Simulation summary

B3LYP gives brownmillerite-type Co2Sr2O5 (Ima2, #46) a calculated direct band gap of 2.78 eV.
Experimentally, YLiF4 (I41/a) has a = 5.175, c = 10.74 Å (scheelite type). RPBE gives scheelite YLiF4 a unit-cell parameter a of 5.316 Å and a lattice parameter c of 10.978 Å.
RPBE predicts that Ni3S2 (R32) has a total magnetic moment per atom of 0.0 μ_B/atom.
Measurements on LiCl (Fm-3m) find a zone-centre TO phonon of 191 cm⁻¹ (table mostly at 300 K). SCAN predicts that rock-salt LiCl has a ν_TO(Γ) of 199 cm⁻¹.
evGW0 predicts that ZnBi2B2O7 (Pba2, #32) (on the r2SCAN structure) has a calculated direct band gap of 4.73 eV.
In experiments on BeBr2 (Ibam), the formation enthalpy is -88.4 kcal/mol (298 K). PBE+D3 predicts that α-BeBr2 has an E_form of -1.0 eV/atom.
Experimentally, CuGeO3 (Pmma) has an optical gap of 3.5 eV (roughly, at an unstated temperature, from the absorption edge). PBE0 predicts that orthorhombic CuGeO3 (Pmma, #51) has a calculated band gap E_g of 4.9 eV.
Measurements on CuLaO2 (R-3m) find a = 3.833, c = 17.092 Å (delafossite). r²SCAN gives delafossite CuLaO2 (R-3m, #166) a unit-cell parameter a of 3.852 Å and a lattice parameter c of 16.890 Å.
Experimentally, Tm (P63/mmc) has a volume of 30.10 Å³/atom (diffraction). revPBE predicts that hexagonal close-packed Tm has an average volume per atom of 31 Å3/atom.
Experimentally, FeGeO6H6 (tetragonal stottite, P42/n) has a bulk modulus of 78.4 GPa (single crystal, 300 K, high-pressure single-crystal X-ray diffraction). r2SCANh predicts that FeGeO6H6 (P1, #1) has a bulk modulus K of 85 GPa.
In experiments on Al11NaO17 (P63/mmc), the band gap is 6.0 eV (β-alumina). MS2 predicts that Al11NaO17 (P6_3/mmc, #194) has a calculated direct band gap of 5.05 eV.
When Co2Ta (Fd-3m) is measured, the volume is 12.59 Å³/atom (diffraction). rev-vdW-DF2 gives C15 Co2Ta (Fd-3m, #227) an average volume per atom of 12 Å3/atom.
Measurements on MgS (Fm-3m) find a volume of 17.61 Å³/atom (diffraction). r²SCAN predicts that MgS (F-43m, #216) has an average volume per atom of 23 Å3/atom.
B3LYP gives CaTi2O4-type Cr2MgO4 an elastic stiffness coefficient c33 of 366 GPa, an elastic stiffness coefficient c44 of 131 GPa and an elastic stiffness coefficient c66 of 92.3 GPa.
When Fe4LaSb12 (Im-3) is measured, a = 9.14 Å (powder, X-ray diffraction). r2SCAN+rVV10 gives Fe4LaSb12 (Im-3, #204) a unit-cell parameter a of 9.129 Å.
r2SCAN+DMFT at 600 K with a fixed double counting, paramagnetic predicts that Ta2K3AsSe11 (Cc, #9) (on the r2SCAN+rVV10 structure) has a calculated band gap E_g of 2.1 eV.
HSE06 gives Cu12Sb4S13 tetrahedrite a total magnetic moment per atom of 0.1 μ_B/atom.
In the lab, Rh2Gd (Fd-3m) shows a formation enthalpy of -196.2 kJ/mol (powder, direct synthesis calorimetry). BEEF-vdW predicts that cubic Laves phase Rh2Gd has an E_form of -0.7 eV/atom.
Measurements on BeTe (F-43m) find a bulk modulus of 66.8 GPa (zinc blende (B3), powder, 300 K). PET-MAD, Reuss's bound at 300 K, on a structure that the potential relaxed and DFT didn't predicts that BeTe (F-43m, #216) has a bulk modulus K of 53 GPa.
PBE0 predicts that Th3P4-type Hf3N4 has an E_form of -1.7 eV/atom.
Measurements on Ba (Im-3m) find a C44 of 9.5 GPa (300 K, inelastic neutron scattering). r2SCAN0 gives Ba (Im-3m, #229) an elastic stiffness coefficient c33 of 12.0 GPa, an elastic stiffness coefficient c44 of 9.8 GPa and an elastic stiffness coefficient c66 of 9.8 GPa.
Experiment gives FeGe (P213) a saturation moment per atom of 0.5 μB (B20, bulk, field-saturated helimagnet). r2SCAN+D4 predicts that B20 FeGe (P213) (remark: in its own antiferromagnetic order) has a total magnetic moment per atom of 0.0 μ_B/atom.
rVV10 predicts that LuMnO3 (P63cm) has a bulk modulus K of 164 GPa.
Experimentally, In2Te3 (F-43m) has a band gap of 1.0 eV (298 K). SCAN gives In2Te3 (Imm2) a calculated band gap E_g of 0.4 eV.
Measurements on LiAlO2 (P41212) find a = 5.171, c = 6.284 Å (γ). SCAN predicts that LiAlO2 (P41212) has a unit-cell parameter a of 5.152 Å and a lattice parameter c of 6.232 Å.
Experiment gives Ge (Fd-3m) a highest zone-centre phonon of 301 cm⁻¹ (diamond type, Raman scattering). BLYP predicts that diamond-cubic Ge (remark: without LO-TO splitting) has a highest phonon wavenumber at q = 0 (without LO–TO splitting) of 248 cm⁻¹.
When Cr (Im-3m) is measured, the longitudinal speed of sound is 6.61 km/s, the transverse speed of sound is 4.005 km/s (polycrystal, 293 K) and the Debye temperature is 630 K (low-temperature value). BEEF-vdW predicts that bcc Cr has a longitudinal elastic wave velocity of 6.70 km/s, a transverse sound velocity of 4.17 km/s and a Debye characteristic temperature of 591 K.
Measurements on Ni3Si (Pm-3m) find a formation enthalpy of -149 kJ/mol (298 K). BEEF-vdW gives beta1-Ni3Si an E_form of -0.4 eV/atom.
B3LYP predicts that Fe2MgO4 (Imma, #74) (remark: the highest of several in any direction) has a LO phonon frequency at Γ of 707 cm⁻¹.
As measured, SrPbO3 (Pnma) has a band gap of 1.76 eV (optical). G0W0 from r2SCAN predicts that orthorhombic SrPbO3 (Pnma) (on the r2SCAN structure) has a calculated band gap E_g of 1.6 eV.
Experiment gives BeAl2O4 (Pnma) a formation enthalpy of -2298.5 kJ/mol (chrysoberyl, 298 K). PBE predicts that BeAl2O4 (Pnma) has an E_form of -2.9 eV/atom.
r2SCAN+rVV10 gives theta-Al13Fe4 (C2/m, #12) a cohesive energy of 4.24 eV/atom.